First-principles data

compound; symmetry; case; experimental value; method; remark; theoretical band gap [eV]
InAuSSe; P3m1, trigonal; -; -; HSE06 hybrid DFT; -; 0.0
ordered Mg0.5Zn0.5O; Pmn2_1, orthorhombic; at the lattice parameters of CdZnO2; Mg0.5Zn0.5O (alloy): band gap = 4.5 eV (film, metastable solid solution); r2SCAN meta-GGA; -; 1.8
NbTi2N3; P-3m1, trigonal; under biaxial strain of +0.8% in the (0001) plane; -; DFT (PBEsol); -; 0.0
VMoC2; Pmma, orthorhombic; under biaxial strain of +0.5% in the (010) plane; -; DFT (PBE); -; 0.0
Ge11Si3; Cm, monoclinic; -; -; DFT (PBEsol); -; 0.3
In2CdSiO6; I4/m, tetragonal; at the lattice parameters of MgIn2SiO6; -; HSE06 hybrid DFT; -; 1.7
antimony trisulfide; -; sheet; -; HSE06@PBE; -; 1.1
Ti2ZrN3; Cmcm, orthorhombic; -; -; DFT (PBE); -; 0.0
AlNbO4; P-4m2; -; -; r2SCAN meta-GGA; -; 2.6
Mo2Zr2C3Si; P6_3mc, hexagonal; +0.75% [1-100] uniaxial strain; -; DFT (PBEsol); -; 0.0
YLaGeI2; R3m, rhombohedral; under biaxial strain of +3% in the (0001) plane; -; GW (G₀W₀@PBE); -; 0.8
hexagonal-diamond germanium; -; under biaxial strain of -3% in the (0001) plane; -; r2SCAN meta-GGA; -; 0.4
NbFeSn2O6; Pmm2, orthorhombic; -; -; r2SCAN meta-GGA; -; 0.6
SnMgO2; P4mm, tetragonal; -; -; HSE06@PBE; -; 2.8
ScHF2; P4/mmm, tetragonal; -; -; GW (G₀W₀@LDA); -; 6.8
ordered Hf0.25Zr0.75S2; P-42m, tetragonal; -; -; HSE06@PBE; -; 2.1
Zn2MgO3; Cmc2_1, orthorhombic; ordered Cmc21 structure with 33% unlike-atom pairs; Zn2MgO3 (alloy, P63mc): band gap = 3.99 eV (film, optical transmission); PBE0@PBE; -; 3.8
ZnCaCl4; -; sheet; -; HSEsol; -; 5.7
enargite (Cu3AsS4); -; under biaxial strain of -1.5% in the (001) plane; unstrained Cu3AsS4 (Pmn21): band gap = 1.36 eV; DFT (PBEsol); -; 0.0
BiSbSe3; -; sheet; -; DFT-LDA; -; 0.6
GaSBr; Pmmn; -1.2% uniaxial strain along [010]; -; HSE06@PBE; -; 2.2
HgAl2S4; Fd-3m; -; -; r2SCAN meta-GGA; -; 1.8
CrWS2Se2; P3m1, trigonal; -; -; r²SCAN+rVV10; doubtful: the gap is so narrow that the bands may be crossed or inverted; 0.1
ordered GaTe0.5Se0.5; P-3m1, trigonal; -1.5% [1-100] uniaxial strain; GaTe0.5Se0.5 (alloy, monoclinic, C2/m): band gap = 1.8 eV (nanostructure, photoluminescence); PBE0; -; 1.8
Ga2ScYN4; Cm, monoclinic; 9 GPa; -; HSE06 hybrid DFT; -; 2.6
wurtzite mercury sulfide; -; -1.2% [11-20] uniaxial strain; unstrained HgS (trigonal): band gap = 2.0 eV (approximate value); BLYP; -; 0.0
InCuAsCl; I2_12_12_1, orthorhombic; +2% equibiaxial strain in (100), other strain components zero; -; DFT (PBEsol); -; 0.0
h-magnesium oxide; P6_3/mmc, hexagonal; from an initial WZ structure; MgO (rock-salt, Fm-3m): band gap = 7.8 eV (approximate); DFT (PBE); -; 3.6
orthorhombic dicalcium silicide; -; applied [100]–[010] shear of +5.4%; unstrained Ca2Si (Pnma): band gap = 0.9 eV (298 K, from conductivity slope or optical absorption edge, not stated which); GW (G₀W₀@PBE); -; 0.6
thallium hexafluorosilicate; Fm-3m, cubic; -3% equibiaxial strain in (111), other strain components zero; -; HSE06@PBE; -; 5.9
PtHfS4; P2/m, monoclinic; -; -; GW (G₀W₀@PBE); -; 1.4
AlBAs2; Cm, monoclinic; -; -; DFT (PBEsol); -; 0.5